When GaSb is calculated with vdW-DF-cx, the volume per atom is 29 Å³/atom.

When B2 FeCo [No. 221] is calculated with PBE+rVV10L, the volume per atom is 11 Å³/atom. Experimentally, it has a volume of 11.66 Å³/atom (diffraction).

When MnCo [Pm-3m] is calculated with PET-OMat-S (machine-learned potential), the volume per atom is 12 Å³/atom.

When GeTiO4 [P-421m] is calculated with GGA-PBE, the volume per atom is 10 Å³/atom.

When HfSnSe<sub>4</sub> [No. 166] (under 6 GPa) is calculated with PET-MAD-S 1.6 (machine-learned potential), the volume per atom is 21 Å³/atom.

When InY3Al2N6 [P3m1] is calculated with PET-MAD-S 1.6 (machine-learned potential), the volume per atom is 15 Å³/atom.

We ran PET-OMat-S (machine-learned potential) on MgS [P63mc] and found that its volume per atom is 23 Å³/atom. In the lab, MgS (Fm-3m) shows a volume of 17.61 Å³/atom (diffraction).

We ran PBE+D3(BJ) on AlB<sub>5</sub>P<sub>6</sub> [No. 189] and found that its volume per atom is 16 Å³/atom.

We ran GGA-PBE on In<sub>2</sub>GaAlSb<sub>4</sub> [No. 115] and found that its volume per atom is 33 Å³/atom.

We ran MS2 on zinc-blende CdS [F-43m] and found that its volume per atom is 25 Å³/atom. As measured, CdS (F-43m) has a volume of 24.81 Å³/atom (diffraction).

When alpha-PbO2-type MgH<sub>2</sub> is calculated with PET-OMat-S (machine-learned potential), the volume per atom is 10 Å³/atom. As measured, MgH2 (P42/mnm) has a volume of 10.27 Å³/atom (diffraction).

We ran MACE-MPA-0 (machine-learned potential) on LuAl<sub>2</sub>GaO<sub>6</sub> [No. 146] and found that its volume per atom is 10 Å³/atom.